Computed values

Crystal	Space group	Theory	Remark	Compression modulus [GPa]	measured
CdIn2SiO6	R-3	DFT (PBEsol)	-	158	-
RhCuAl6	Cmmm	DFT (PBEsol)	-	108	-
chalcopyrite LiGaTe2	-	DFT (PBEsol)	-	29	-
MgZrCo	Cmcm	EAM (force field)	doubtful: it relaxed to a cell whose proportions differ from the given one's by over 8%	100	-
Hg6S3Se2Te	R3m	DFT (PBEsol)	-	52	-
CsMgSb	P4/nmm	DFT (PBEsol)	-	19	-
ordered Al0.5Ga1.5Se2Te	Cm	PET-MAD-S 1.6+D3(BJ) (machine-learned potential)	-	32	-
W2Mo2Si5Ge3	I4mm	DFT (PBEsol)	-	210	-
TiVWN3	P-6	DFT (PBEsol)	-	352	-
AgAl2O3Cl	Cm	HSE06 hybrid DFT	-	68	-
Ti3MoCN3	Pmm2	SevenNet-l3i5 (machine-learned potential)	-	276	-
Ti2Au3Ag	P4mm	PET-OMat-S (machine-learned potential)	-	139	-
HfTa3Cr8	P-4m2	PET-OMat-S (machine-learned potential)	-	233	-
Ti2Pt2InBi	I-42d	DFT (PBEsol)	-	136	-
LiNbO3-type MgTiO3	R3c	SevenNet-l3i5 (machine-learned potential)	-	154	MgTiO3 (R-3): bulk modulus 161 GPa (single crystal, high-pressure single-crystal X-ray diffraction)
VTa4NbC6	P3m1	DFT (PBEsol)	-	334	-
Sr2CaSSe2	C2/c	DFT (PBEsol)	-	50	-
Li2PdCu9	P-3m1	PET-OMat-S (machine-learned potential)	-	114	-
SrRu3Ga2	P6/mmm	r2SCAN meta-GGA	doubtful	136	-
BeTe	P42/mnm	PET-OMAD-S (machine-learned potential)	-	53	BeTe (F-43m): bulk modulus 66.8 GPa
Ti3Ge4Si2	C222	PET-MAD-S 1.6 (machine-learned potential)	-	115	-
Zr2RhAu	P4/mmm	DFT (PBEsol)	-	154	-
CoPd2Ni3As3	Amm2	PET-OMat-S (machine-learned potential)	-	155	-
Sr2CaB2O6	C2/m	DFT (PBEsol)	-	98	-
ZrAuGa	F-43m	r2SCAN meta-GGA	-	129	-
SrMg2PtCd	I4mm	DFT (PBEsol)	-	49	-
BaCa2S3	P-3m1	PET-OMat-S (machine-learned potential)	-	50	-
MgSeO	P2_13	PET-OMAD-S (machine-learned potential)	-	81	-
Lu2IrNi3	R-3m	HSE06 hybrid DFT	-	155	-
K2AcSbTe4	P2/m	DFT (PBEsol)	-	26	-
BaIrRhC2	I-4m2	HSE06 hybrid DFT	-	134	-
ordered Ba0.25Sr0.5Ca0.25O	Cmmm	DFT (PBEsol)	-	92	-